When Ti3SiC2 in P63/mmc is calculated with HSE06, the cell parameter a is 3.048 angstrom and the cell parameter along the c axis is 17.608 angstrom. Measurements on it find a = 3.065, c = 17.67 Å (powder, XRD).